Stillinger-Weber (force field) predicts that trigonal ordered Cd₀.₂₅Zn₀.₇₅Se₀.₂₅S₀.₂₅Te₀.₅ (space group P3m1) (1:1 superlattice) has a volume per atom of 25.9 Å3/atom. PBEsol gives Mn6InGaC2 (space group R-3m) (2 + 2 superlattice) a volume per atom of 11.1 Å3/atom. PET-OMAD-S (machine-learned potential) gives SnGeS2 (space group Cmc21) a volume per atom of 21.9 Å3/atom. Measurements on Ti (P63/mmc) find a volume of 17.64 Å³/atom (diffraction). PBEsol gives α-Ti (space group P6₃/mmc) a volume per atom of 16.6 Å3/atom. PBE gives trigonal NbTaC (space group P3m1) a volume per atom of 14.0 Å3/atom. In the lab, SrSe (Fm-3m) shows a volume of 30.23 Å³/atom (diffraction). PET-MAD-S 1.6+D3(BJ) (machine-learned potential) gives rock salt SrSe (space group Fm3̄m) a volume per atom of 30.3 Å3/atom. Measurements on SnPdZr (F-43m) find a volume of 21.05 Å³/atom (diffraction). PET-OMat-S (machine-learned potential) predicts that half-Heusler SnPdZr has a volume per atom of 21.7 Å3/atom. MACE-MPA-0 (machine-learned potential) gives monoclinic ordered In₀.₅Al₀.₂₅Ga₀.₂₅P (space group Pc) (2:2 superlattice) a volume per atom of 23.7 Å3/atom. rev-vdW-DF2 predicts that NbSSe (space group R3m) has a volume per atom of 20.6 Å3/atom. PBE predicts that orthorhombic W₂Ti₂CN (space group Imm2) has a volume per atom of 12.6 Å3/atom. In experiments on Al2O3 (R-3c), the volume is 8.47 Å³/atom (diffraction). PBEsol gives orthorhombic Al₂O₃ (space group Cmc2₁) a volume per atom of 13.3 Å3/atom. CHGNet 0.3.0 (machine-learned potential) predicts that tetragonal ZnGeAsP (space group P4̄) (2:2 superlattice) has a volume per atom of 22.1 Å3/atom.